With rev-vdW-DF2, we obtain for hexagonal graphite (carbon) ((0001) biaxial strain, ε = -0.5%) a (0001) out-of-plane strain of -0.103 %.
Calculations on lanthanum chloride (P6_3/m) (at the lattice parameters of LaBr3) with revPBE+D3 yield a lowest zone-centre optic mode frequency (negative when imaginary) of 58.51 cm-1.
With r²SCAN+D3(BJ), we obtain for Hf2SSe2Te (P3m1) (+1.12% shear strain between [11-20] and [0001]) a mean nearest-neighbour distance of 2.660 Å, a smallest first-neighbour distance of hafnium of 2.559 Å and a longest Hf–neighbour distance in the first coordination sphere of 2.868 Å.
Calculations on HfNiGeSi (Pm) (at the lattice parameters of TiNiGeSi) with DFT-PBEsol yield a density of states within about 0.2 eV of the Fermi energy of 0.478 states/eV per atom.
With PBE+D3(BJ), we obtain for SnSb2O4 (R-3m) (at 2 GPa) a volume change of -3.502 %.
With DFT-PBE, we obtain for magnesium tin nitride (R3m) (at p = 5 GPa) a lowest zone-centre optic mode frequency (negative when imaginary) of 117.0 cm-1.
Calculations on gold (Fm-3m) with DFT-PBE yield a unit-cell edge length a of 4.156 Å, a volumetric mass density of 18.23 g/cm³, a mean nearest-neighbour distance of 2.939 Å, a smallest first-neighbour distance of gold of 2.939 Å and a longest Au–neighbour distance in the first coordination sphere of 2.939 Å. When it is measured, a = 4.07 Å (fcc, 298 K) and the density is 19.32 g/cm³ (ccp, 293 K).
With GLLB-SC, we obtain for the indium niobium carbide InNbC2 (P6_3mc) ((0001) biaxial strain, ε = -3%) (remark: doubtful) a CBM effective mass of 0.40 mₑ.
Calculations on the Ni-Ag-Ga-Bi compound Ni3Ag3GaBi (Pmm2) (at p = 2.5 GPa) with DFT-PBE yield a computed bandgap energy of 0.00 eV.
With rev-vdW-DF2, we obtain for Pb2SbTaO6 (Pmm2) a computed bandgap energy of 0.62 eV.
Calculations on SZO (Amm2) with DFT-PBE yield an atomic volume of 14.5 Å3/atom. Experimentally, SrZrO3 (Pnma) has a volume of 13.79 Å³/atom (diffraction).
With r²SCAN+rVV10, we obtain for Mo4S3Te5 (Cm) (-2.25% [100] uniaxial strain) a unit-cell edge length a of 27.33 Å, a b of 3.401 Å, a c-axis lattice parameter of 5.880 Å, a volumetric mass density of 6.938 g/cm³, a mean nearest-neighbour distance of 2.589 Å and a smallest first-neighbour distance of molybdenum of 2.422 Å.